crystal  symmetry  functional  result  experiment
NaCuSe2  Pnnm, orthorhombic  Boltzmann equation in r²SCAN+rVV10  ratio of coherence conductivity κc to total lattice thermal conductivity κL at 300 K (BTE with the r2SCAN functional) 3.49 %; κL,max/κL,min at 300 K (r2SCAN, BTE) 5.77; r2SCAN BTE phonon thermal conductivity κph in the direction of poorest heat conduction at 300 K 1.29 W m⁻¹ K⁻¹; average phonon linewidth-to-frequency ratio at 300 K from the Boltzmann transport equation with r2SCAN 2.98 %; direction-averaged lattice contribution to the thermal conductivity at 300 K from Boltzmann transport theory at the r2SCAN level 3.52 W m⁻¹ K⁻¹  -
BaMg2S3  Immm  Boltzmann equation in r²SCAN  ratio of coherence conductivity κc to total lattice thermal conductivity κL at 300 K (BTE with the r2SCAN functional) 7.46 %; κL,max/κL,min at 300 K (r2SCAN, BTE) 1.56; r2SCAN BTE phonon thermal conductivity κph in the direction of poorest heat conduction at 300 K 2.70 W m⁻¹ K⁻¹; average phonon linewidth-to-frequency ratio at 300 K from the Boltzmann transport equation with r2SCAN 2.87 %; direction-averaged lattice contribution to the thermal conductivity at 300 K from Boltzmann transport theory at the r2SCAN level 3.36 W m⁻¹ K⁻¹  -
PrMoN2  Pnma, orthorhombic  Boltzmann equation in r²SCAN  ratio of coherence conductivity κc to total lattice thermal conductivity κL at 300 K (BTE with the r2SCAN functional) 1.63 %; average frequency-normalised phonon broadening at 300 K at the r2SCAN level 0.9 %  -
GaAlN2  Pmc21, orthorhombic  Boltzmann equation in r²SCAN  ratio of coherence conductivity κc to total lattice thermal conductivity κL at 300 K (BTE with the r2SCAN functional) 0.06 %; κL,max/κL,min at 300 K (r2SCAN, BTE) 1.26; r2SCAN BTE phonon thermal conductivity κph in the direction of poorest heat conduction at 300 K 124.42 W m⁻¹ K⁻¹; average phonon linewidth-to-frequency ratio at 300 K from the Boltzmann transport equation with r2SCAN 0.31 %; lattice thermal conductivity (κxx + κyy + κzz)/3 at 300 K in r2SCAN 135.4 W m⁻¹ K⁻¹  -
Cu2HgSiSe3S  Cm, monoclinic  Boltzmann equation in r²SCAN  ratio of coherence conductivity κc to total lattice thermal conductivity κL at 300 K (BTE with the r2SCAN functional) 7.79 %; κL,max/κL,min at 300 K (r2SCAN, BTE) 1.34; r2SCAN BTE phonon thermal conductivity κph in the direction of poorest heat conduction at 300 K 1.07 W m⁻¹ K⁻¹; average phonon linewidth-to-frequency ratio at 300 K from the Boltzmann transport equation with r2SCAN 4.19 %; lattice thermal conductivity (κxx + κyy + κzz)/3 at 300 K in r2SCAN 1.29 W m⁻¹ K⁻¹  -
Tb2Hf2O5Se2  I4/mmm, tetragonal  Boltzmann equation in r²SCAN  ratio of coherence conductivity κc to total lattice thermal conductivity κL at 300 K (BTE with the r2SCAN functional) 5.20 %; κL,max/κL,min at 300 K (r2SCAN, BTE) 2.45; r2SCAN phonon thermal conductivity κph in the direction of poorest heat conduction at 300 K 2.73 W m⁻¹ K⁻¹; average phonon linewidth-to-frequency ratio at 300 K from the Boltzmann transport equation with r2SCAN 2.86 %; direction-averaged lattice contribution to the thermal conductivity at 300 K from Boltzmann transport theory at the r2SCAN level 5.38 W m⁻¹ K⁻¹  -
Mg2SeS  P-4m2  Boltzmann equation in r²SCAN+rVV10  ratio of coherence conductivity κc to total lattice thermal conductivity κL at 300 K (BTE with the r2SCAN functional) 0.00 %; κL,max/κL,min at 300 K (r2SCAN, BTE) 1.28; r2SCAN BTE phonon thermal conductivity κph in the direction of poorest heat conduction at 300 K 16.52 W m⁻¹ K⁻¹; average phonon linewidth-to-frequency ratio at 300 K from the Boltzmann transport equation with r2SCAN 0.70 %; direction-averaged lattice contribution to the thermal conductivity at 300 K from Boltzmann transport theory at the r2SCAN level 19.60 W m⁻¹ K⁻¹  -
AlSiCN  P3m1  Boltzmann equation in r²SCAN  ratio of coherence conductivity κc to total lattice thermal conductivity κL at 300 K (BTE with the r2SCAN functional) 0.02 %; κL,max/κL,min at 300 K (r2SCAN, BTE) 1.44; r2SCAN BTE phonon thermal conductivity κph in the direction of poorest heat conduction at 300 K 231.93 W m⁻¹ K⁻¹; average phonon linewidth-to-frequency ratio at 300 K from the Boltzmann transport equation with r2SCAN 0.18 %; lattice thermal conductivity (κxx + κyy + κzz)/3 at 300 K in r2SCAN 300.2 W m⁻¹ K⁻¹  -
beta-NaFeO2-type magnesium silicon nitride  -  Boltzmann equation in r²SCAN  ratio of coherence conductivity κc to total lattice thermal conductivity κL at 300 K (BTE with the r2SCAN functional) 0.53 %; κL,max/κL,min at 300 K (r2SCAN, BTE) 1.13; r2SCAN BTE phonon thermal conductivity κph in the direction of poorest heat conduction at 300 K 53.65 W m⁻¹ K⁻¹; average phonon linewidth-to-frequency ratio at 300 K from the Boltzmann transport equation with r2SCAN 0.41 %; lattice thermal conductivity (κxx + κyy + κzz)/3 at 300 K in r2SCAN 58.3 W m⁻¹ K⁻¹  thermal conductivity 21.9 W/(m K) (ceramic)
barium digermanate  Cmce, orthorhombic  Boltzmann equation in r²SCAN  ratio of coherence conductivity κc to total lattice thermal conductivity κL at 300 K (BTE with the r2SCAN functional) 6.80 %; average frequency-normalised phonon broadening at 300 K at the r2SCAN level 1.7 %  -
half-Heusler TiPtSn  -  Boltzmann equation in r²SCAN  ratio of coherence conductivity κc to total lattice thermal conductivity κL at 300 K (BTE with the r2SCAN functional) 0.42 %; κL,max/κL,min at 300 K (r2SCAN, BTE) 1.00; r2SCAN phonon thermal conductivity κph in the direction of poorest heat conduction at 300 K 18.6 W m⁻¹ K⁻¹; average phonon linewidth-to-frequency ratio at 300 K from the Boltzmann transport equation with r2SCAN 0.55 %; direction-averaged lattice contribution to the thermal conductivity at 300 K from Boltzmann transport theory at the r2SCAN level 18.57 W m⁻¹ K⁻¹  -
GeAsSe  Pnna, orthorhombic  Boltzmann equation in r²SCAN+rVV10  ratio of coherence conductivity κc to total lattice thermal conductivity κL at 300 K (BTE with the r2SCAN functional) 3.24 %; κL,max/κL,min at 300 K (r2SCAN, BTE) 6.61; r2SCAN BTE phonon thermal conductivity κph in the direction of poorest heat conduction at 300 K 0.79 W m⁻¹ K⁻¹; average phonon linewidth-to-frequency ratio at 300 K from the Boltzmann transport equation with r2SCAN 0.79 %; direction-averaged lattice contribution to the thermal conductivity at 300 K from Boltzmann transport theory at the r2SCAN level 3.60 W m⁻¹ K⁻¹  -
CsPrS2  R-3m, rhombohedral  Boltzmann equation in r²SCAN  ratio of coherence conductivity κc to total lattice thermal conductivity κL at 300 K (BTE with the r2SCAN functional) 2.07 %; κL,max/κL,min at 300 K (r2SCAN, BTE) 1.55; r2SCAN phonon thermal conductivity κph in the direction of poorest heat conduction at 300 K 2.15 W m⁻¹ K⁻¹; average phonon linewidth-to-frequency ratio at 300 K from the Boltzmann transport equation with r2SCAN 1.87 %; direction-averaged lattice contribution to the thermal conductivity at 300 K from Boltzmann transport theory at the r2SCAN level 2.93 W m⁻¹ K⁻¹  -
Cd4TeSe3  R3m, rhombohedral  Boltzmann equation in r²SCAN+rVV10  ratio of coherence conductivity κc to total lattice thermal conductivity κL at 300 K (BTE with the r2SCAN functional) 4.00 %; κL,max/κL,min at 300 K (r2SCAN, BTE) 1.10; r2SCAN BTE phonon thermal conductivity κph in the direction of poorest heat conduction at 300 K 3.26 W m⁻¹ K⁻¹; average phonon linewidth-to-frequency ratio at 300 K from the Boltzmann transport equation with r2SCAN 3.00 %; average κ_lat (r2SCAN+vdW, 300 K) 3.5 W m⁻¹ K⁻¹  -
MgGaAlTe4  I-4, tetragonal  Boltzmann equation in r²SCAN+rVV10  ratio of coherence conductivity κc to total lattice thermal conductivity κL at 300 K (BTE with the r2SCAN functional) 1.00 %; κL,max/κL,min at 300 K (r2SCAN, BTE) 1.34; r2SCAN BTE phonon thermal conductivity κph in the direction of poorest heat conduction at 300 K 4.25 W m⁻¹ K⁻¹; average phonon linewidth-to-frequency ratio at 300 K from the Boltzmann transport equation with r2SCAN 0.90 %; average κ_lat (r2SCAN+vdW, 300 K) 4.74 W m⁻¹ K⁻¹  -
rhombohedral C60 polymer (C)  R-3m  Boltzmann equation in r²SCAN+rVV10  ratio of coherence conductivity κc to total lattice thermal conductivity κL at 300 K (BTE with the r2SCAN functional) 0.20 %; average phonon linewidth-to-frequency ratio at 300 K from the Boltzmann transport equation with r2SCAN 0.13 %; direction-averaged lattice contribution to the thermal conductivity at 300 K from Boltzmann transport theory at the r2SCAN level 143.40 W m⁻¹ K⁻¹  C (diamond, Fd-3m): thermal conductivity 2000 W/(m K) (293 K)
TmVO4  I41/amd  Boltzmann equation in r²SCAN  ratio of coherence conductivity κc to total lattice thermal conductivity κL at 300 K (BTE with the r2SCAN functional) 4.89 %; κL,max/κL,min at 300 K (r2SCAN, BTE) 1.23; r2SCAN BTE phonon thermal conductivity κph in the direction of poorest heat conduction at 300 K 6.89 W m⁻¹ K⁻¹; average phonon linewidth-to-frequency ratio at 300 K from the Boltzmann transport equation with r2SCAN 2.25 %; direction-averaged lattice contribution to the thermal conductivity at 300 K from Boltzmann transport theory at the r2SCAN level 7.41 W m⁻¹ K⁻¹; r²SCAN κl,avg at T = 300 K and grain size d = 20 nm 3.42 W m⁻¹ K⁻¹  -
Cd3Se2S  Cmc21, orthorhombic  Boltzmann equation in r²SCAN+rVV10  ratio of coherence conductivity κc to total lattice thermal conductivity κL at 300 K (BTE with the r2SCAN functional) 2.98 %; κL,max/κL,min at 300 K (r2SCAN, BTE) 1.07; r2SCAN BTE phonon thermal conductivity κph in the direction of poorest heat conduction at 300 K 4.51 W m⁻¹ K⁻¹; average phonon linewidth-to-frequency ratio at 300 K from the Boltzmann transport equation with r2SCAN 2.35 %; direction-averaged lattice contribution to the thermal conductivity at 300 K from Boltzmann transport theory at the r2SCAN level 4.64 W m⁻¹ K⁻¹  -
Mg3HgSe4  P-43m, cubic  Boltzmann equation in r²SCAN+rVV10  ratio of coherence conductivity κc to total lattice thermal conductivity κL at 300 K (BTE with the r2SCAN functional) 3.76 %; κL,max/κL,min at 300 K (r2SCAN, BTE) 1.00; r2SCAN BTE phonon thermal conductivity κph in the direction of poorest heat conduction at 300 K 3.09 W m⁻¹ K⁻¹; average phonon linewidth-to-frequency ratio at 300 K from the Boltzmann transport equation with r2SCAN 1.80 %; direction-averaged lattice contribution to the thermal conductivity at 300 K from Boltzmann transport theory at the r2SCAN level 3.09 W m⁻¹ K⁻¹  -
ZnBe3Se4  P-43m  Boltzmann equation in r²SCAN  ratio of coherence conductivity κc to total lattice thermal conductivity κL at 300 K (BTE with the r2SCAN functional) 0.64 %; κL,max/κL,min at 300 K (r2SCAN, BTE) 1.00; r2SCAN BTE phonon thermal conductivity κph in the direction of poorest heat conduction at 300 K 28.06 W m⁻¹ K⁻¹; average phonon linewidth-to-frequency ratio at 300 K from the Boltzmann transport equation with r2SCAN 0.51 %; direction-averaged lattice contribution to the thermal conductivity at 300 K from Boltzmann transport theory at the r2SCAN level 28.06 W m⁻¹ K⁻¹; r²SCAN κl,avg at T = 300 K and grain size d = 20 nm 5.19 W m⁻¹ K⁻¹  -
BeGeAsP  Cc, monoclinic  Boltzmann equation in r²SCAN  ratio of coherence conductivity κc to total lattice thermal conductivity κL at 300 K (BTE with the r2SCAN functional) 0.10 %; κL,max/κL,min at 300 K (r2SCAN, BTE) 1.10; r2SCAN BTE phonon thermal conductivity κph in the direction of poorest heat conduction at 300 K 45.93 W m⁻¹ K⁻¹; average phonon linewidth-to-frequency ratio at 300 K from the Boltzmann transport equation with r2SCAN 0.29 %; direction-averaged lattice contribution to the thermal conductivity at 300 K from Boltzmann transport theory at the r2SCAN level 47.84 W m⁻¹ K⁻¹; r²SCAN κl,avg at T = 300 K and grain size d = 20 nm 5.52 W m⁻¹ K⁻¹  -
ZnIn2SnSb4  I-42m, tetragonal  Boltzmann equation in r²SCAN+rVV10  ratio of coherence conductivity κc to total lattice thermal conductivity κL at 300 K (BTE with the r2SCAN functional) 0.90 %; κL,max/κL,min at 300 K (r2SCAN, BTE) 1.05; r2SCAN BTE phonon thermal conductivity κph in the direction of poorest heat conduction at 300 K 10.71 W m⁻¹ K⁻¹; average phonon linewidth-to-frequency ratio at 300 K from the Boltzmann transport equation with r2SCAN 0.93 %; average κ_lat (r2SCAN+vdW, 300 K) 11.06 W m⁻¹ K⁻¹  -
indium sulfide  R-3c, rhombohedral  Boltzmann equation in r²SCAN  ratio of coherence conductivity κc to total lattice thermal conductivity κL at 300 K (BTE with the r2SCAN functional) 6.08 %; κL,max/κL,min at 300 K (r2SCAN, BTE) 1.27; r2SCAN BTE phonon thermal conductivity κph in the direction of poorest heat conduction at 300 K 3.50 W m⁻¹ K⁻¹; average phonon linewidth-to-frequency ratio at 300 K from the Boltzmann transport equation with r2SCAN 2.98 %; direction-averaged lattice contribution to the thermal conductivity at 300 K from Boltzmann transport theory at the r2SCAN level 3.82 W m⁻¹ K⁻¹  -
monoclinic aluminum niobate  -  Boltzmann equation in r²SCAN  ratio of coherence conductivity κc to total lattice thermal conductivity κL at 300 K (BTE with the r2SCAN functional) 2.35 %; κL,max/κL,min at 300 K (r2SCAN, BTE) 1.44; r2SCAN phonon thermal conductivity κph in the direction of poorest heat conduction at 300 K 14.72 W m⁻¹ K⁻¹; average phonon linewidth-to-frequency ratio at 300 K from the Boltzmann transport equation with r2SCAN 1.32 %; direction-averaged lattice contribution to the thermal conductivity at 300 K from Boltzmann transport theory at the r2SCAN level 17.06 W m⁻¹ K⁻¹  thermal conductivity 2 W/(m K) (polycrystal, 90.6% dense, 298 K, laser flash with DSC heat capacity)